## hexagonal Tl3Al (P-6m2), at 0.5 GPa
PW91 results
volume: 27.8 Å³ per atom

## Pb4SSe2Te (P3m1)
PET-OMAD-S (machine-learned potential) results
volume: 36.0 Å³ per atom

## monoclinic ScInAlN3 (Cm), (001) plane strained biaxially by -2.4%
PET-MAD-S 1.6+D3(BJ) (machine-learned potential) results
volume: 10.4 Å³ per atom

## tetragonal Sc2O2Te (I4/mmm)
DFT (PBE) results
volume: 16.4 Å³ per atom

## MnO2 (P42nm), +1% uniaxial strain along [110]
PET-OMat-S (machine-learned potential) results
volume: 9.8 Å³ per atom
measured: unstrained MnO2 (P42/mnm): volume 9.24 Å³/atom (diffraction)

## orthorhombic Au4In7Sb (Amm2), at 1 GPa
PET-OMAD-S (machine-learned potential) results
volume: 23.3 Å³ per atom

## rhombohedral ordered Ge0.9Si0.1 (R3m), (0001) plane strained biaxially by -3.6%
DFT (PBEsol) results
volume: 21.2 Å³ per atom

## hexagonal Mg5Co9P7 (P-6), uniaxially strained by -2% along [0001]
PET-OMat-S (machine-learned potential) results
volume: 12.5 Å³ per atom

## half-Heusler YNiBi (F-43m), (001) plane strained biaxially by +3%
PET-OMAD-S (machine-learned potential) results
volume: 22.8 Å³ per atom

## TiO2(B) (C2/m)
SevenNet-l3i5 (machine-learned potential) results
volume: 12.2 Å³ per atom
measured: TiO2 (P42/mnm): volume 10.41 Å³/atom (diffraction)

## In3ScN4 (P3m1)
DFT-LDA results
volume: 15.0 Å³ per atom

## NiAs-type NiBi, uniaxially strained by +1% along [0001]
r2SCAN+SOC results
volume: 19.3 Å³ per atom

## monoclinic ordered Sn0.5Ge0.5Bi2Te4 (C2/m)
GFN1-xTB (tight binding) results
volume: 28.3 Å³ per atom

## HfTiMo2Si4 (Pm)
DFT (PBEsol) results
volume: 14.7 Å³ per atom

## orthorhombic YScInN3 (Imm2)
MACE-MPA-0 (machine-learned potential) results
volume: 13.1 Å³ per atom

## HfFe3 (R-3m)
r2SCAN meta-GGA results
volume: 14.1 Å³ per atom

## trigonal ordered Ga0.5Al0.5N (P3m1), (0001) plane strained biaxially by +1%
DFT (PBEsol) results
volume: 11.1 Å³ per atom

## beta-NaS (P6_3/mmc), (11-20) plane strained biaxially by -3%
PBE+D3 results
volume: 21.1 Å³ per atom
measured: unstrained NaS (R-3m): volume 26.23 Å³/atom (diffraction)

## monoclinic NbW2Mo3 (C2/m), (010) plane strained biaxially by -1.6%
PET-MAD-S 1.6 (machine-learned potential) results
volume: 15.8 Å³ per atom

## cubic Ba2TiSnO6 (Fm-3m)
DFT (PBEsol) results
volume: 13.4 Å³ per atom

## ZrPtS4 (P2/m), -4.5% uniaxial strain along [010]
PET-OMat-S+D3(BJ) (machine-learned potential) results
volume: 19.5 Å³ per atom

## tetragonal ordered Cd0.5Hg0.5BrI (P-4m2), uniaxially strained by -1% along [110]
PBE+D3(BJ) results
volume: 36.7 Å³ per atom

## marcasite-type OsP2, uniaxially strained by +1% along [100]
DFT-LDA results
volume: 14.6 Å³ per atom
measured: unstrained OsP2 (Pnnm): volume 14.45 Å³/atom (120 K, diffraction)

## BiNb2AsS4 (P-3m1)
PET-OMAD-S (machine-learned potential) results
volume: 19.9 Å³ per atom